Calculated properties

We ran r²SCAN on a neutral Ag antisite on the Zn site (Ag_Zn) (site 2 of 3) in Ba2MgAg3Zn4 (P-4m2) (periodic cell with 30 atoms) and found that its density of electronic states g(E) within roughly 0.4 eV on either side of the Fermi level is 0.516 states/eV per atom.
We ran HSE06+D3 on a sheet of VTe2H (R3m) (3 layers) and found that its calculated energy gap is 1.35 eV.
When the neutral Ra vacancy (V_Ra) in RaThN2 (P6_3/mmc) (periodic cell with 32 atoms) is calculated with mBEEF, the total spin magnetic moment of the cell is 1.999 Bohr magnetons and the largest on-site spin moment is 0.129 Bohr magnetons.
When HfZr2S2Te4 (Cm) is calculated with r²SCAN+D3(BJ), the mean atomic volume is 28.5 Å³/atom.
We ran N12 on the (110) surface plane of LiZrRhSn (F-43m) (film thickness 4.5 Å) and found that its EA is 2.68 eV.
When wurtz-stannite AgCd2GaSe4 (Pmn2_1) is calculated with mBJ, the calculated largest spacing between adjacent energy levels near the Fermi level is 1.737 eV and the calculated ε(lowest unoccupied) − ε(highest occupied) is 1.737 eV. When it is measured, the band gap is 1.7 eV (293 K, optical absorption edge).
When the (100) surface plane of Zr3W3N4 (C2) (film thickness 15.7 Å) is calculated with HSE12s, the density of electronic states g(E) within roughly 0.2 eV on either side of the Fermi level is 0.372 states/eV per atom.
We ran HSE on a Be-for-Si substitution (Be_Si) (12-fold site) in TiSi2 (C2/c) (sublattice concentration 1/20) (remark: doubtful: it includes the strain energy of another functional's geometry) and found that its ΔE_sub is -0.12 eV.
When the (11-20) surface plane of InTeS2 (R-3m) (film thickness 13.2 Å) is calculated with r²SCAN, the E_surf is 0.37 J/m².
We ran r²SCAN on a S-for-N substitution (S_N) in Sc3SnCN (P-3m1) (sublattice concentration 1/6) and found that its ΔE_sub is 0.60 eV.
When the neutral vanadium vacancy (Vac_V) in Ca2VO3 (Immm) (36-atom cell, chemical potentials of the pure elements) is calculated with r²SCAN, the energy of formation is 1.00 eV.
When Au3In3S3TeSe2 (Cm) is calculated with HSE (remark: doubtful: this method may have relaxed the cell to another structure than the given one), the mean atomic volume is 29.3 Å³/atom.
We ran revTPSS on the (110) surface plane of rocksalt SnSe (film thickness 8.4 Å) and found that its calculated energy gap is 0.73 eV. As measured, bulk SnSe (orthorhombic Pnma layered) has a band gap of 0.83 eV (295 K, near-infrared absorption spectroscopy).
We ran r²SCAN on the neutral C vacancy (V_C) (site 3 of 6) in Hf2WSi3C6 (P3m1) (periodic cell with 36 atoms) and found that its mean outward NN displacement Δr around the defect is -0.148 angstrom and its largest atomic shift in the host crystal is 0.161 angstrom.
We ran WC on a thin (100)-oriented layer of Ta4W (parent-cubic {210} orientation, with a thickness of about 7 Å) and found that its calculated energy gap is 0.00 eV.
We ran SevenNet-l3i5 (machine-learned potential) on the (10-10) surface plane of LaPdPb (P-62m) (film thickness 20.1 Å) and found that its E_surf is 0.72 J/m².
We ran r²SCAN+D3(BJ) on CrS2 (R3m) and found that its calculated largest spacing between adjacent energy levels near the Fermi level is 0.531 eV and its calculated ε(lowest unoccupied) − ε(highest occupied) is 0.531 eV.
We ran HISS on the (010) surface of CsKC2 (Pnma) (11.7 Å film) and found that its E_vac − E_VBM is 4.53 eV.
We ran MS2 on YbNi2P2 (Fmmm) (remark: 4f levels left out) and found that its calculated energy gap is 0.00 eV.
We ran optB88-vdW on a Mo-for-vanadium substitution (Mo_V) in VRu2Si (P4/mmm) (sublattice concentration 1/8) and found that its total spin magnetic moment of the cell is 5.236 Bohr magnetons and its largest on-site spin moment is 0.885 Bohr magnetons.
When Se substituting for Sb (site 6 of 7) in InGa3Al3Sb7 (R3m) (1 in 28) is calculated with r²SCAN, the a-axis length is 4.405 angstrom, the length of lattice vector c is 74.95 angstrom, the mean distance between the dopant and its 4 nearest neighbours is 2.644 angstrom and the change in average atomic volume is -0.031 %.
We ran PBEsol+DMFT on the neutral C vacancy (V_C) (site 3 of 3) in CsNiC3N3S3 (P2_1/c) (periodic cell with 44 atoms) and found that its largest screened d-shell local moment in the paramagnetic phase is 1.799 Bohr magnetons and its largest instantaneous d-electron local moment is 1.868 Bohr magnetons.
We ran HISS+SOC on the (11-20) surface of Mg2STe (R3m) (6.4 Å film) (remark: doubtful: it includes the strain energy of another functional's geometry) and found that its E_surf is 0.42 J/m².
We ran GGA-PBEsol on the (11-20) surface plane of Ti4BiN2S (P-6m2) (film thickness 6.4 Å) and found that its E_surf is 1.60 J/m².